When vacancy-ordered double perovskite Rb2PtCl6 (Fm-3m) (+1% biaxial strain in the (001) plane) is calculated with vdW-DF2, the volume is 29.2 Å3/atom. When unstrained Rb2PtCl6 (Fm-3m) is measured, the volume is 26.82 Å³/atom (diffraction).

We ran SevenNet-0+D3(BJ) (machine-learned potential) on orthorhombic ordered Mg0.5Cd0.5GeO2 (Pmm2, #25) (remark: doubtful: it relaxed to a cell whose proportions differ from the given one's by over 8%) and found that its formation energy per atom is -1.42 eV/atom.

We ran HSE06 on tetragonal ordered Hf0.25Zr0.5Ti0.25O2 (I4/mmm, #139) (remark: doubtful: it includes the strain energy of another functional's geometry) and found that its formation energy per atom is -3.42 eV/atom.

When LuAu2 (P6/mmm) is calculated with r2SCAN, the lattice parameter along the a axis is 4.658 Å, the unit cell dimension c is 3.275 Å, the density is 15.35 g/cc, the mean distance to the closest neighbouring atom is 2.843 Å, the shortest Au–neighbor distance in the first coordination shell is 2.689 Å and the longest Au–neighbour distance in the first coordination sphere is 2.689 Å.

We ran r2SCAN+D3(BJ) on triclinic C18H12P4 (P-1, #2) and found that its average electron effective mass is 1.17 mₑ.

When monoclinic C20H8N2S4 (P21, #4) (pressurized to 6 GPa) is calculated with optPBE-vdW, the volume is 9.8 Å3/atom. In experiments on C20H8N2S4 (P21) at ambient pressure, the volume is 12.16 Å³/atom (298 K, diffraction).

We ran r2SCAN+D3(BJ) on orthorhombic SiSe2 (under biaxial strain of -1.5% in the (001) plane) and found that its lowest optical-branch frequency at the BZ center (negative for an imaginary mode) is 57.81 cm-1.

We ran vdW-DF on tetragonal Ru8Ta (I4/mmm, #139) and found that its calculated bandgap is 0.00 eV.